Simulation summary

| Compound | Space group | Case | Method | V/N [Å³/atom] | measured |
|---|---|---|---|---|---|
| ordered Cd0.5Hg0.5Te | P-4m2 | - | PW91 | 36.2 | - |
| Bi2 Pd1 | I4/mmm | uniaxial [110] strain of -1.2% | optB88-vdW | 25.3 | unstrained Bi2 Pd1 (I4/mmm): volume 24.46 Å³/atom (diffraction) |
| Ge1 O4 Ti1 | F-43m | - | revPBE | 23.7 | - |
| ZrTiO4 | I-4m2 | -0.8% biaxial strain in the (001) plane | PET-OMAD-S (machine-learned potential) | 12.7 | - |
| Cd3 Se2 Te1 | P3m1 | - | bond-order (force field) | 29.5 | - |
| Bi1 La1 O6 Sc1 Ti1 | Pm | - | RPBE | 15.1 | - |
| ordered CaSn0.5Ge0.5F4 | P4mm | at 3 GPa | LDA | 12.4 | - |
| Ge2 Ni2 Y1 | I4/mmm | - | GGA-PBEsol | 15.6 | - |